Simulation summary

When a V_Ag (q = 0) center (site 2 of 6) in Ag15In4Bi (P4/mmm, tetragonal) (40 atoms per supercell) is calculated with r2SCAN, the density of electronic states g(E) within roughly 0.4 eV on either side of the Fermi level is 0.315 states/eV per atom.

We ran LDA on YZrB4 (P6/mmm) and found that its density of electronic states g(E) within roughly 0.4 eV on either side of the Fermi level is 0.244 states/eV per atom.

We ran PBEsol on Pt substituting for Co in CoAl11 (P-3m1) (1 in 4) and found that its density of electronic states g(E) within roughly 0.4 eV on either side of the Fermi level is 0.469 states/eV per atom, its spin polarization ratio near the Fermi energy is -8.77 % and its maximum atom-resolved spin moment is 0.602 μB.

We ran r²SCAN+rVV10 on Ir substituting for Pt (next to 3 Ag and 9 Pt) in Pt3Ag2 (P-3m1) (1 in 21) and found that its density of electronic states g(E) within roughly 0.4 eV on either side of the Fermi level is 0.761 states/eV per atom.

When ordered Fe5Sn0.5Si0.5 (C2/m, monoclinic) is calculated with v2-sregTM, the density of electronic states g(E) within roughly 0.4 eV on either side of the Fermi level is 0.833 states/eV per atom, the spin polarization ratio near the Fermi energy is -17.67 % and the maximum atom-resolved spin moment is 2.442 μB.

We ran WC on Bi3Te4 (Cmmm, orthorhombic) and found that its density of electronic states g(E) within roughly 0.4 eV on either side of the Fermi level is 0.398 states/eV per atom.

We ran HSE06 on a Hf_Zr center (site 3 of 3) in Zr5Ru (P4/mmm, tetragonal) (1/20 substitution) and found that its density of electronic states g(E) within roughly 0.4 eV on either side of the Fermi level is 0.846 states/eV per atom.

We ran r2SCAN on a V_Pt (q = 0) center in LiPtIn2 (Fm-3m, cubic) (32 atoms per supercell) and found that its density of electronic states g(E) within roughly 0.4 eV on either side of the Fermi level is 0.239 states/eV per atom.

We ran r²SCAN+SOC on NbN (P-62m, hexagonal) and found that its density of electronic states g(E) within roughly 0.4 eV on either side of the Fermi level is 0.141 states/eV per atom.

We ran HSE06 on Hf (Im-3m, cubic) and found that its density of electronic states g(E) within roughly 0.4 eV on either side of the Fermi level is 1.576 states/eV per atom.

We ran r²SCAN+rVV10 on 1T-TiTe2 (P-3m1) and found that its density of electronic states g(E) within roughly 0.4 eV on either side of the Fermi level is 0.475 states/eV per atom.

We ran r²SCAN+rVV10 on UCrC2 (Pnma, orthorhombic) and found that its density of electronic states g(E) within roughly 0.4 eV on either side of the Fermi level is 0.927 states/eV per atom.

When a Co_Ga center in V2GaC MAX phase (1/8 substitution) is calculated with PBEsol, the density of electronic states g(E) within roughly 0.4 eV on either side of the Fermi level is 0.586 states/eV per atom, the spin polarization ratio near the Fermi energy is -3.00 %, the net spin magnetic moment per cell is 1.089 μB and the maximum atom-resolved spin moment is 1.170 μB.

When a V_Ni (q = 0) center (next to 4 Fe, 4 Ni and 4 Pt) in Fe3Pt2Ni3 (Pmmm, orthorhombic) (32 atoms per supercell) is calculated with BEEF-vdW, the density of electronic states g(E) within roughly 0.4 eV on either side of the Fermi level is 0.814 states/eV per atom, the spin polarization ratio near the Fermi energy is -48.39 % and the maximum atom-resolved spin moment is 3.012 μB.

We ran PBEsol on Sc8RuCu2 (C2/m, monoclinic) and found that its density of electronic states g(E) within roughly 0.4 eV on either side of the Fermi level is 0.844 states/eV per atom, its polycrystalline shear modulus in the Voigt-Reuss-Hill approximation is 34.73 GPa, its Hill-averaged Young's modulus is 91.12 GPa, its ν_H is 0.312, its polycrystalline longitudinal elastic wave velocity v_l is 5.292 km s⁻¹ and its polycrystalline shear wave velocity is 2.767 km s⁻¹.

When a Sb_Zr center in ordered Zr0.5Ti0.5Se2 (P2/m, monoclinic) (1/4 substitution) is calculated with rVV10, the density of electronic states g(E) within roughly 0.4 eV on either side of the Fermi level is 0.305 states/eV per atom.

We ran PBEsol on a Ti_In (q = 0) center in Ti2WIn (P4/mmm, tetragonal) (32 atoms per supercell) and found that its density of electronic states g(E) within roughly 0.4 eV on either side of the Fermi level is 0.818 states/eV per atom.

When a Bi_Sn (q = 0) center (site 1 of 2) in Pd12Sn3Bi (P4/mmm, tetragonal) (32 atoms per supercell) is calculated with PBEsol, the density of electronic states g(E) within roughly 0.4 eV on either side of the Fermi level is 0.366 states/eV per atom.

When an In_Co center in Co (Fm-3m, cubic) (1/27 substitution) is calculated with LDA, the density of electronic states g(E) within roughly 0.4 eV on either side of the Fermi level is 1.221 states/eV per atom, the spin polarization ratio near the Fermi energy is -56.06 %, the net spin magnetic moment per cell is 40.69 μB and the maximum atom-resolved spin moment is 1.650 μB.

We ran PBEsol on Sb substituting for Sn in L12 Pt3Sn (Pm-3m) (1 in 8) and found that its density of electronic states g(E) within roughly 0.4 eV on either side of the Fermi level is 0.345 states/eV per atom.

When a Nb_Ta center in ScTaRuFe (F-43m, cubic) (1/8 substitution) is calculated with PBEsol (remark: doubtful), the density of electronic states g(E) within roughly 0.4 eV on either side of the Fermi level is 0.400 states/eV per atom.

We ran WC on Cu4Sn3SiP8 (C2, monoclinic) and found that its density of electronic states g(E) within roughly 0.4 eV on either side of the Fermi level is 0.445 states/eV per atom.

We ran r²SCAN-L on a N_O center in perovskite SrFeO3 (1/24 substitution) and found that its density of electronic states g(E) within roughly 0.4 eV on either side of the Fermi level is 0.264 states/eV per atom, its spin polarization ratio near the Fermi energy is -28.70 %, its net spin magnetic moment per cell is 28.21 μB and its maximum atom-resolved spin moment is 2.884 μB.

When a Ni_Hf center in Hf2Si (I4/mcm, tetragonal) (Ni doping level: 6.25%) is calculated with optB88-vdW, the density of electronic states g(E) within roughly 0.4 eV on either side of the Fermi level is 0.608 states/eV per atom.

When a neutral Pd vacancy in Ca2Pd2Cu (Immm) (30-atom cell) is calculated with PBEsol, the density of electronic states g(E) within roughly 0.4 eV on either side of the Fermi level is 0.386 states/eV per atom.

We ran r2SCAN on Pt substituting for Co in Zr6CoSi2 (P31m) (1 in 6) and found that its density of electronic states g(E) within roughly 0.4 eV on either side of the Fermi level is 0.990 states/eV per atom.

We ran PBEsol on a Se_Te center in A15 Nb3Te (Se doping level: 12.5%) and found that its density of electronic states g(E) within roughly 0.4 eV on either side of the Fermi level is 0.520 states/eV per atom.

When a neutral Ti vacancy (3-fold site) in Ti3PtC2 (P63/mmc) (48-atom cell) is calculated with r²SCAN+SOC, the density of electronic states g(E) within roughly 0.4 eV on either side of the Fermi level is 0.484 states/eV per atom.

When ScZr5N6 (C2/m, monoclinic) is calculated with LDA, the density of electronic states g(E) within roughly 0.4 eV on either side of the Fermi level is 0.286 states/eV per atom.

As measured, MnB2 (P6/mmm) has an ordered moment of 2.6 μB (powder, for Mn, neutron diffraction). We ran optB86b-vdW on MnB2 (P6/mmm, hexagonal) and found that its density of electronic states g(E) within roughly 0.4 eV on either side of the Fermi level is 0.281 states/eV per atom and its maximum atom-resolved spin moment is 2.150 μB.

We ran HSE06 on a V_Ru (q = 0) center (14-fold site) in TiRu4NiAl2 (R-3m, rhombohedral) (32 atoms per supercell) and found that its density of electronic states g(E) within roughly 0.4 eV on either side of the Fermi level is 0.412 states/eV per atom.

We ran PBEsol on TiSe (P-6m2, hexagonal) and found that its density of electronic states g(E) within roughly 0.4 eV on either side of the Fermi level is 0.357 states/eV per atom.